First-principles data

When rhombohedral VAlO3 (No. 148) is calculated with HSE06, the formation energy per atom is -2.94 eV/atom.
We ran PBEsol on tetragonal hafnium silicate (No. 141) (+1.5% [001] uniaxial strain, lateral dimensions fixed) (remark: without LO-TO splitting) and found that its highest Γ-point phonon frequency is 991 1/cm. Experimentally, unstrained HfSiO4 (I41/amd) has a highest zone-centre phonon of 1022 cm⁻¹ (powder, Raman spectroscopy).
When Pd4InGaAl4 (C2/m) (-2% uniaxial strain along [001]) is calculated with PBEsol, the volume per atom is 16.4 Å3/atom.
When tetragonal copper(I) tetrabromoaluminate (No. 82) is calculated with HSE06, the CBM effective mass is 0.38 m_0.
We ran PET-OMAD-S (machine-learned potential) on rhombohedral MgLa2HfO6 (No. 148) and found that its Voigt–Reuss–Hill shear modulus is 64.58 GPa, its modulus of elasticity (Hill average) is 163.0 GPa, its C11 is 227.8 GPa, its C12 is 112.6 GPa, its C13 is 40.14 GPa and its C33 is 201.1 GPa.
We ran r²SCAN on hexagonal SrCaNBr (No. 186) and found that its CBM effective mass is 0.72 m_0.
When hexagonal GeSiC2 (No. 187) (external pressure of 3 GPa) is calculated with r2SCAN+D3(BJ), the lattice constant a is 3.135 Å, the unit cell dimension c is 6.486 Å, the calculated density is 3.753 g/cm^3, the average nearest-neighbor distance is 1.810 Å, the distance from germanium to the closest atom in its first coordination shell is 1.810 Å and the longest Ge–neighbour distance in the first coordination sphere is 1.810 Å.
When NiTeSe (P3m1) (on the lattice of PdTeSe) is calculated with r²SCAN, the average nearest-neighbor distance is 2.550 Å and the average distance from the Ni site to its 6 nearest neighbors is 2.563 Å.
We ran PBEsol on triclinic In5GaAl2O12 (No. 1) ((100) plane strained biaxially by +3%) and found that its E_strain is 14.54 meV per atom and its average in-plane normal stress (+ tensile, − compressive) is 6.424 GPa.
We ran PBEsol on tetragonal Sc2WMo (No. 99) and found that its Debye temperature from elastic constants is 333.6 K.
We ran MACE-MPA-0 (machine-learned potential) on orthorhombic Hf3RuN4 (No. 65) and found that its bulk modulus B is 202 GPa.
When rhombohedral La2Te2S (No. 166) is calculated with r2SCAN+rVV10 (remark: doubtful: it includes the strain energy of another functional's geometry), the formation energy per atom is -1.89 eV/atom.
When tetragonal InGa2Al2As5 (No. 119) (uniaxial strain ε = -1.5% along [110]) is calculated with GFN1-xTB (tight binding), the E_strain is 0.786 meV per atom and the applied uniaxial stress (σ > 0 for tension) is -0.713 GPa.
When Ba2SrBr6 (P-62m) is calculated with PET-MAD-S 1.6 (machine-learned potential), the volume per atom is 32.6 Å3/atom.
We ran r²SCAN on tetragonal Zr4GeSi (No. 97) and found that its calculated electronic band gap is 0.00 eV.
When monoclinic AuGeTe4 (No. 12) ((010) plane strained biaxially by +2.4%) is calculated with BEEF-vdW, the calculated electronic band gap is 0.00 eV.